First-principles data

We ran DFT (PBEsol) on a (110)-oriented surface of Pt-Cu compound PtCu₂ in I4₁/amd, #141 (slab thickness = 7.8 Å) and found that its E_surf is 2.13 J/m2.

When the W-Pt compound WPt₈ in I4/mmm, #139 is calculated with r²SCAN+SOC, the density of states N(E) averaged over approximately E_F ± 0.2 eV is 0.847 states/eV per atom.

We ran hybrid DFT (HSE06) on antifluorite Mg₂Ge in Fm3̄m, #225 and found that its calculated largest E_g near the Fermi energy is 0.518 eV and its calculated HOMO-LUMO gap is 0.518 eV. In the lab, it shows a band gap of 0.55 eV (cubic).

When a (112̄0)-oriented surface of Co-Ag-Cu compound CoAgCu₂ in R3m, #160 (slab thickness = 3.9 Å) is calculated with DFT (PBEsol), the density of states N(E) averaged over approximately E_F ± 0.2 eV is 0.609 states/eV per atom, the spin polarisation of the electronic states near the Fermi level is -53.58 % and the maximum atom-resolved spin moment is 1.876 μB.

When Al4TeSeS2 in Cm is calculated with DFT-LDA, the average volume per atom is 23.8 Å^3/atom.

When the Au-Ag compound Au₂Ag₇ in P3̄1m, #162 is calculated with r²SCAN+SOC (remark: doubtful), the density of states N(E) averaged over approximately E_F ± 0.4 eV is 0.281 states/eV per atom.

We ran DFT (PBEsol) on Mg3ZnHf4N8 in C2 (remark: doubtful: it relaxed to a cell whose proportions differ from the given one's by over 8%) and found that its average volume per atom is 13.7 Å^3/atom.

We ran hybrid DFT (HSE06) on a neutral Np interstitial in NpAs2 in P4/nmm (24-atom cell) and found that its density of states N(E) averaged over approximately E_F ± 0.4 eV is 0.318 states/eV per atom, its spin polarisation of the electronic states near the Fermi level is 23.31 % and its maximum atom-resolved spin moment is 3.006 μB.

When the (110) surface of Zr4TiIn5 in P4/mmm (4.4 Å film) is calculated with r²SCAN+SOC (remark: doubtful: it includes the strain energy of another functional's geometry), the E_surf is 1.37 J/m2.

When W replacing Ti (site 2 of 2) in titanium indium selenide Ti₃In₂Se₆ in C2/m, #12 (substituted fraction x = 1/9) is calculated with DFT (PBEsol), the length of lattice vector a is 6.108 Å, the lattice parameter b is 10.64 Å, the c-axis length is 7.957 Å, the average distance from the impurity site to the 6 nearest atoms is 2.591 Å and the volume change per atom is -0.356 %.

We ran DFT (r2SCAN) on ordered Ta₀.₃₇₅Nb₀.₆₂₅As₀.₃₇₅P₀.₆₂₅ in Cm, #8 and found that its density of states N(E) averaged over approximately E_F ± 0.4 eV is 0.201 states/eV per atom.

When Hf3N4 in R-3m is calculated with SevenNet-0 (machine-learned potential), the average volume per atom is 12.1 Å^3/atom. As measured, Hf3N4 (I-43d) has a volume of 10.75 Å³/atom (diffraction).